Calculated properties

Crystal & Symmetry & Case & Functional & Remark & Result & lab value \\
\hline
monoclinic Ba$_2$Y$_2$Ag$_2$SeS$_5$ & Cm & - & MACE-MPA-0 (machine-learned potential) & - & volume 25.6 Å³/atom & - \\
Ni2AuAg & Fm-3m & on the lattice of Ni2AuSn & PBEsol & - & density of states within about 0.2 eV of the Fermi level 1.478 states/eV per atom; mean Fermi velocity 1.812 10⁵ m/s; spin polarisation near the Fermi level -54.43 %; largest spin moment on one atom 0.250 μB & - \\
Sr2AsI & R-3m & +3% uniaxial strain along [1-100] & CHGNet 0.3.0+D3(BJ) (machine-learned potential) & without LO-TO splitting & highest zone-center phonon 133 cm-1 & - \\
orthorhombic Sc$_2$Mg & Cmcm & - & SOGGA & - & density of states within about 0.2 eV of the Fermi level 1.385 states/eV per atom & - \\
tetragonal Ca$_2$H$_2$BrI & P4mm & - & AFQMC & - & cohesive energy 3.236 eV/atom & - \\
Cs2K2ZnAs2 & R-3m & on the lattice of Cs2K2ZnSb2 & r²SCAN & without LO-TO splitting & highest zone-center phonon 292 cm-1 & - \\
trigonal Sr$_2$CaS$_3$ & P-3m1 & - & DD-RSH-CAM & - & calculated smallest direct gap 4.699 eV & - \\
cubic HfNiCuIn & F-43m & - & LDA & - & volume 14.7 Å³/atom & - \\
chalcopyrite CuBS$_2$ & - & - & vdW-DF2 & - & formation energy -0.42 eV/atom & - \\
orthorhombic Mg$_2$Cd$_3$ZnTe$_6$ & C222 & - & PET-OMAD-S (machine-learned potential) & - & lowest optical phonon at the zone centre (negative if imaginary) 36.81 cm⁻¹; mean lattice thermal conductivity at 300 K 4.384 W/(m K); mean lattice thermal conductivity at 300 K with a single isotope of each element 4.454 W/(m K) & - \\
tetragonal Mn$_4$C$_5$ & I4/m & - & r²SCAN & without LO-TO splitting & highest zone-center phonon 634 cm-1 & - \\
B4 magnesium selenide & - & -4.5% (10-10) biaxial strain & HSE06 & - & lowest optical phonon at the zone centre (negative if imaginary) 54.78 cm⁻¹ & - \\
Cr2Se3 & R-3c & - & LDA & doubtful: it includes the strain energy of another functional's geometry & formation energy -0.30 eV/atom & Cr2Se3 (phase not stated): formation enthalpy -268 kJ/mol, or -0.556 eV/atom (derived from transport rate data, chemical transport rates) \\
Na2BeGeSe3S & P1 & -1.5% biaxial strain in the (001) plane & PBEsol & - & static dielectric constant 10.4 & - \\
tetragonal CuZn$_2$AlTe$_4$ & I-42m & - & PBEsol & doubtful & mean electronic relative permittivity 9.622; long-wavelength refractive index (mean over directions) 3.102 & - \\
rhombohedral Mg$_4$Zn$_2$In & R-3m & - & BEEF-vdW & - & calculated band gap 0.00 eV & - \\
SO2 & P21 & at 6 GPa & vdW-DF-C09 & without LO-TO splitting & highest zone-center phonon 1141 cm-1 & SO2 (Aea2) at ambient pressure: highest zone-centre phonon 1322 cm⁻¹ (infrared absorption) \\
tetragonal Ru$_3$Cu$_2$Al$_5$ & P4/mmm & - & MACE-MPA-0 (machine-learned potential) & - & bulk modulus 157 GPa & - \\
LuTiAl6 & P-6m2 & - & r²SCAN & - & resistivity at 300 K 46.6 μΩ cm & - \\
trigonal Cd$_4$SeTe$_3$ & P3m1 & - & HSE06 & - & calculated smallest direct gap 1.202 eV & - \\
tetragonal Sr$_2$Ca$_2$Bi$_2$S & I4/mmm & -3% [001] uniaxial strain & AM05 & - & volume 32.6 Å³/atom & - \\
tetragonal Ga$_2$AlNP$_2$ & I-4m2 & +3% [001] uniaxial strain & PBEsol & without LO-TO splitting & highest zone-center phonon 515 cm-1 & - \\
tetragonal LaRu$_2$Ga$_2$ & I4/mmm & - & r2SCAN+SOC & - & formation energy -0.49 eV/atom & - \\
delafossite copper gallium oxide & - & -0.8% [0001] uniaxial strain & r²SCAN & - & mean transverse strain 0.249 % & - \\
niobium gallium carbide MAX phase & P6$_3$/mmc & - & LDA & - & density of states within about 0.2 eV of the Fermi level 0.440 states/eV per atom & - \\
Zr3TaN4 & Pmm2 & - & r²SCAN & - & formation energy -1.72 eV/atom & - \\
monoclinic Cs$_2$LaBiS$_4$ & P2/m & - & SevenNet-l3i5 (machine-learned potential) & - & volume 32.2 Å³/atom & - \\
cubic Ba$_2$SrSO$_6$ & Fm-3m & - & PBEsol & without LO-TO splitting & highest zone-center phonon 744 cm-1 & - \\
AgBSe2 & I-42d & - & OFR2 & doubtful & hole mass (harmonic mean over directions) 0.363 m_e & - \\
monoclinic LaAuS$_2$O & P2$_1$ & - & r²SCAN & - & static dielectric constant 12.3 & - \\
tetragonal SrCa$_3$Zn$_2$ & P4mm & - & OFR2 & - & calculated band gap 0.00 eV & - \\
Cu3SbTe2S2 & Cmm2 & - & r²SCAN & - & volume 23.5 Å³/atom & - \\